First-principles data

[DFT-PBEsol] Sr4Al5Cd (Amm2): density of states within about 0.2 eV of the Fermi level = 0.663 states/eV per atom
[MACE-MPA-0 (machine-learned potential)] Fe4CoAl5 (P4/mmm): formation energy = -0.4 eV per atom
[DFT (LDA)] c-BN, +2% biaxial strain in the (111) plane: energy relative to the unstrained cell = 14.88 meV/atom, mean in-plane stress, positive in tension = 20.14 GPa
[DFT-r2SCAN] ZrHf2S (Cmcm): density = 10.49 g/cm³, mean distance to the nearest neighbour = 2.680 Å, lattice constant a = 3.585 Å, lattice constant b = 10.11 Å, lattice constant c = 8.392 Å, mean distance from the Hf site to its 3 nearest neighbours = 2.703 Å
[evGW0@r2SCAN] Sc3GaAl3P7 (#160): computed smallest direct gap = 2.536 eV
[GW (G₀W₀@r2SCAN)] δ-VPO5, +1% uniaxial strain along [001]: computed smallest direct gap = 3.950 eV
[DFT-r2SCAN] YNi2Zn (#51): volume = 16 Å³ per atom
[PBEsol+D3(BJ)] wurtz-stannite AgCd2GaS4, -3% biaxial strain in the (001) plane: mean electron effective mass = 0.13 electron masses
[DFT-HSE06] Al3B3N3P2As (#1): computed smallest direct gap = 0.946 eV
[DFT-r2SCAN] double perovskite Ba2CaWO6 (#225): volume = 15 Å³ per atom [measured: Ba2CaWO6 (I4/m): volume 14.76 Å³/atom (diffraction)]
[vdW-DF-cx] YCoIn (#12): density of states within about 0.2 eV of the Fermi level = 0.923 states/eV per atom
[r2SCAN+D3(BJ)] Ta2O5 (#12): bulk modulus = 225 GPa
[PBEsol+D3(BJ)-ATM] UCuGa (P63/mmc): computed band gap = 0.0 eV
[DFT-r2SCAN] Hf3Co3Cu4 (P3m1), on the lattice of Ti3Co3Cu4: density of states within about 0.2 eV of the Fermi level = 0.546 states/eV per atom, spin polarisation near the Fermi level = -30.59 %, largest spin moment on one atom = 1.850 μB
[vdW-DF-cx] Cu7Au2 (#162): computed band gap = 0.0 eV
[DFT (LDA)] K7CuO4 (#44) (remark: doubtful: it includes the strain energy of another functional's geometry): formation energy = -1.2 eV per atom
[DFT-PBEsol] Mo3Cr2 (#123), +2.4% uniaxial strain along [001]: density of states within about 0.2 eV of the Fermi level = 0.672 states/eV per atom, energy relative to the unstrained cell = 8.875 meV/atom, uniaxial stress, positive in tension = 8.817 GPa
[DFT-HSE06] Cu3GeTe2 (#194) (remark: doubtful: it includes the strain energy of another functional's geometry): formation energy = 0.0 eV per atom
[DFT-PBEsol] Sc3NiGa3Ge2 (#189): formation energy = -0.7 eV per atom
[r2SCANh] zircon-type ScVO4 (I41/amd), -3.6% uniaxial strain along [001]: onset of strong absorption (10 per μm) = 4.915 eV, reflectance at 589 nm = 14.44 %, refractive index at 589 nm = 2.226, extinction coefficient at 589 nm = 0.000, refractive index at 193 nm = 2.518, extinction coefficient at 193 nm = 0.940
[DFT-PBEsol] Cr3Fe3Ge2 (R32), on the lattice of Cr3Mo3Ge2: density of states within about 0.2 eV of the Fermi level = 1.053 states/eV per atom, spin polarisation near the Fermi level = 2.37 %, largest spin moment on one atom = 1.938 μB
[rVV10] AlNF (#12), on the lattice of InNF (remark: doubtful): mean electron effective mass = 0.67 electron masses
[PET-OMat-S (machine-learned potential)] EuAg2Ga2 (#139): elastic constant C44 = 26.87 GPa, Poisson's ratio (Hill average) = 0.362, longitudinal speed of sound in a polycrystal = 3.188 km/s, transverse speed of sound in a polycrystal = 1.482 km/s, elastic Debye temperature = 178.5 K
[DFT-HSE06] Mn3CdO4 (#47) (remark: not the ground state): largest spin moment on one atom = 4.598 μB
[DFT-r2SCAN] BaIr2In9 (#191): volume = 25 Å³ per atom [measured: volume 24.16 Å³/atom (293 K, diffraction)]
[PET-MAD-S 1.6 (machine-learned potential)] BaSrPdAg3Ga4 (#24), +4.5% uniaxial strain along [001]: volume = 22 Å³ per atom
[PET-OMAD-S (machine-learned potential)] Pb4Si7C (#6): lowest optical phonon at the zone centre (negative if imaginary) = 15.79 cm⁻¹
[DFT-HSE06] Cu3IrIn8 (Pm-3m), at 3 GPa: volume = 21 Å³ per atom
[LAK] Ge6SnSe8 (#148): mean electron effective mass = 0.63 electron masses
[DFT-PBEsol] Ca2RuAsO6 (#12): volume = 11 Å³ per atom
[DFT (LDA)] HfNi5As (#123): density of states within about 0.2 eV of the Fermi level = 0.484 states/eV per atom
[OFR2] Y4IrTe3 (Cmmm), Imma order (remark: doubtful: it includes the strain energy of another functional's geometry): energy relative to the Cmmm order = -0.029 meV/atom